We ran r2SCAN on Ba4GaSn3 [#25] (remark: the magnetic order is undecided) and found that its net magnetic moment is 0.06 μB/atom.
When SrNiSi [#187] is calculated with r2SCAN, the net magnetic moment is 0.00 μB/atom.
When Co2B (I4/mcm) is measured, the saturation moment per atom is 0.5222 μB (single crystal, easy-axis spontaneous magnetization from Arrott-Belov plots). When Co2B [I4/mcm] is calculated with r2SCAN, the net magnetic moment is 0.89 μB/atom.
When TaI2Br2 [#71] is calculated with HSE06+D3, the net magnetic moment is 0.00 μB/atom.
When trigonal iridium ditelluride is calculated with vdW-DF3-opt2, the net magnetic moment is 0.00 μB/atom.
When silicon monotelluride [#164] is calculated with rev-vdW-DF2, the net magnetic moment is 0.00 μB/atom.
We ran r2SCAN on Sn2GeSi [I-42d] and found that its net magnetic moment is 0.00 μB/atom.
When MgZnS2 [#33] is calculated with HSE06, the net magnetic moment is 0.00 μB/atom.
When ABW-type RbAlSiO4 is calculated with r2SCAN, the net magnetic moment is 0.00 μB/atom.
We ran r2SCAN on alpha-La(IO3)3 and found that its net magnetic moment is 0.00 μB/atom.
We ran r2SCAN on Ca3Nb4O12F2 [#166] and found that its net magnetic moment is 0.00 μB/atom.
We ran r2SCAN on ZnV3O7 [#62] and found that its net magnetic moment is 0.27 μB/atom.
We ran r2SCAN on U2OsC2 [#139] and found that its net magnetic moment is 0.00 μB/atom.
When Bi3SbTe6 [#11] is calculated with r²SCAN+rVV10, the net magnetic moment is 0.00 μB/atom.
We ran r2SCAN on CuCdAlS3 [Cm] and found that its net magnetic moment is 0.00 μB/atom.
We ran r2SCAN on Dy3NiSn3 [#44] (remark: 4f moments left out) and found that its net magnetic moment is 0.00 μB/atom.
When Cu5ZnGa4 [#123] is calculated with r2SCAN, the net magnetic moment is 0.00 μB/atom.
We ran r²SCAN+rVV10 on Cu3Nb7O19 [#176] and found that its net magnetic moment is 0.00 μB/atom.
When Bi5Nb3O15 [#30] is calculated with r²SCAN+rVV10, the net magnetic moment is 0.00 μB/atom.
When Sb4SeS2 [#166] is calculated with r²SCAN+D4, the net magnetic moment is 0.00 μB/atom.
When ScPdIn [P-62m] is calculated with r2SCAN, the net magnetic moment is 0.00 μB/atom.
When Cs2NaInBi2 [#72] is calculated with r²SCAN+rVV10, the net magnetic moment is 0.00 μB/atom.
We ran r2SCAN on CsCl-type CsBr [Pm-3m] and found that its net magnetic moment is 0.00 μB/atom.
We ran r2SCAN on Ag3Sn2Si3P6 [#217] and found that its net magnetic moment is 0.00 μB/atom.
We ran r2SCAN on KGdS2 [#166] and found that its net magnetic moment is 0.00 μB/atom.
We ran LDA on gray As [R-3m] and found that its net magnetic moment is 0.00 μB/atom.
We ran HSE06+D3 on Rb2Na3InO4 [#58] and found that its net magnetic moment is 0.00 μB/atom.
When Mn2Co3Al [#164] is calculated with r2SCAN (remark: the magnetic order is undecided), the net magnetic moment is 1.34 μB/atom.
When Fe3Co4Ge [#229] is calculated with r2SCAN, the net magnetic moment is 1.96 μB/atom.
When Cu2HgO4 [#14] is calculated with r2SCAN, the net magnetic moment is 0.00 μB/atom.
When CaMg2F6 [#12] is calculated with r2SCAN, the net magnetic moment is 0.00 μB/atom.
We ran r2SCAN on BaMg3Ag2 [#63] and found that its net magnetic moment is 0.00 μB/atom.